DFT results

GLLB-SC gives Hf2ZrS3Se3 [No. 156] (at 0.5 GPa) a calculated smallest direct gap of 1.653 eV. r²SCAN gives H4PbNCl3 [No. 146] (at 8 GPa) a softest optical mode frequency at q = 0 (negative if unstable) of 32.40 1/cm, a one-third of the trace of the high-frequency dielectric tensor of 3.811 and an orientationally averaged refractive index in the long-wavelength limit of 1.952. PBEsol gives TiNbNi2Zn2 [No. 164] a B0 of 172 GPa. M11 gives 3R-MoSe2 [R3m] (-1% uniaxial strain along [11-20]) a calculated smallest direct gap of 6.089 eV. Measurements on unstrained MoSe2 (P63/mmc) find a smallest direct gap of 1.57 eV (300 K, A exciton transition energy, exciton binding not added). HISS predicts that ordered Mg0.2Cd0.8Se [No. 160] (+1.2% biaxial strain in the (0001) plane) has a calculated band gap Eg of 2.13 eV. PET-MAD-S 1.6 (machine-learned potential) predicts that PdGa [Pnma] (on the lattice of PdSn) has a softest optical mode frequency at q = 0 (negative if unstable) of 46.35 1/cm. r²SCAN gives HfAuAgZn [No. 44] a DOS within ~0.4 eV of EF of 0.363 states/eV per atom. r²SCAN gives orthorhombic SrCuO2 (-3% biaxial strain in the (010) plane, other dimensions held) a softest optical mode frequency at q = 0 (negative if unstable) of 76.39 1/cm. PBEsol predicts that α-zinc diphosphide (-2.25% uniaxial strain along [001], other dimensions held) (remark: doubtful) has an ε(0) of 11.1. As measured, unstrained ZnP2 (P21/c) has a static permittivity of 9.1 (along a). r²SCAN predicts that Ba3LaY3O9 [No. 146] has a calculated band gap Eg of 4.10 eV. HSE06 gives LiTiRhGe [No. 216] (on the lattice of LiHfRhGe) a calculated band gap Eg of 1.73 eV. r2SCAN+SOC gives CaCrMnP2 [I-4m2] a net magnetization of 0.73 μ_B/atom. r2SCAN+rVV10 predicts that Ba6S5Te [No. 12] has a volume per atom of 34.3 A^3/atom. N12 predicts that AuCuS [Cmcm] has a calculated band gap Eg of 0.23 eV. TM predicts that magnesium zirconate [No. 167] has a calculated band gap Eg of 4.00 eV. PBEsol gives MgCrBr6 [No. 148] a volume per atom of 24.8 A^3/atom.